DFT results

## Mo$_2$GaC MAX phase (P6$_3$/mmc)
DFT-PBEsol results
density of states within about 0.2 eV of the Fermi level: 0.558 states/eV per atom
energy relative to the R3m structure: -1.98 meV/atom

## LiCaRuGa$_3$ (R3m)
PET-OMAD-S (machine-learned potential) results
formation energy: -0.4 eV per atom

## K$_2$SbO$_3$F (I4mm)
DFT (r2SCAN) results
volume: 15 Å³ per atom

## Zn3As2O8 (P-1)
hybrid DFT (HSE06) results
theoretical smallest direct gap: 4.378 eV

## KNbS3 (Amm2)
HSEsol results
theoretical band gap: 0.4 eV

## SrPbCl$_4$ (P4/mmm)
rSCAN results
volume: 28 Å³ per atom

## Mg$_3$AlGaS$_6$ (R3m)
DFT-PBEsol results
remark: doubtful
mean electronic relative permittivity: 6.000
long-wavelength refractive index (mean over directions): 2.450

## Tl$_2$Ga$_2$AlAs$_5$ (R3m), constrained to the Tl$_2$Ga$_2$AlSb$_5$ lattice
DFT (r2SCAN) results
remark: without LO-TO splitting
highest zone-center phonon frequency: 286 cm⁻¹

## ordered TiPtGe$_{0.5}$Sn$_{0.5}$ (R3m)
rSCAN results
hole mass (harmonic mean over directions): 0.706 m_e

## NbMo2 (Cmme)
DFT (LDA) results
density of states within about 0.2 eV of the Fermi level: 0.579 states/eV per atom

## Ca2Mg2SiGe (Pmc21)
DFT (r2SCAN) results
lowest optical phonon at the zone centre (negative if imaginary): 106.0 cm⁻¹

## MoB$_2$ (P6$_3$/mmc)
r2SCAN-L results
density of states within about 0.4 eV of the Fermi level: 0.284 states/eV per atom

## Zr3Ti3Ge2P (P-62m)
vdW-DF-cx results
density of states within about 0.2 eV of the Fermi level: 0.365 states/eV per atom

## WGe$_2$ (I4/mmm), -0.5% [110] uniaxial strain
optB88-vdW results
lowest optical phonon at the zone centre (negative if imaginary): 153.0 cm⁻¹

## ZrNi$_2$Sn (P6$_3$/mmc)
hybrid DFT (HSE06) results
formation energy: -0.6 eV per atom

## ordered Mg$_{0.25}$Cd$_{0.75}$Se$_{0.75}$S$_{0.25}$ (R3m)
DFT (r2SCAN) results
formation energy: -1.0 eV per atom

## YNbO$_4$ (Cmcm)
MACE-MPA-0 (machine-learned potential) results
formation energy: -3.2 eV per atom

## YAlO$_3$ (Imma), -2% [100] uniaxial strain
DFT-PBEsol results
volume: 10 Å³ per atom
experiment: unstrained YAlO3 (P63/mmc): volume = 12.34 Å³/atom (diffraction)

## CdAl$_2$Se$_3$Te (P1)
BEEF-vdW results
remark: doubtful
hole mass (harmonic mean over directions): 1.330 m_e

## ordered Hf$_{0.5}$Zr$_{0.5}$SeTe (C2/m), biaxial ε$_∥$ = -2.4%, (100) plane
rVV10 results
lowest optical phonon at the zone centre (negative if imaginary): 56.29 cm⁻¹

## Li$_3$SbO$_4$ (P$\bar{4}$3n)
MACE-MPA-0 (machine-learned potential) results
formation energy: -1.8 eV per atom

## ordered W$_{0.75}$Mo$_{0.25}$S$_{0.5}$Se$_{1.5}$ (Pmm2)
r2SCAN+D3(BJ) results
lattice constant a: 3.264 Å
lattice constant b: 12.92 Å
lattice constant c: 5.654 Å
density: 8.253 g/cm³
mean distance to the nearest neighbour: 2.486 Å
mean distance from W to its 6 nearest neighbours: 2.500 Å

## NS (P2$_1$/c)
rVV10 results
remark: doubtful: a label or description may not fit the structure that was computed
lowest optical phonon at the zone centre (negative if imaginary): 89.77 cm⁻¹

## ScNbO$_4$ (C2/m)
vdW-DF-cx results
hole mass (harmonic mean over directions): 5.834 m_e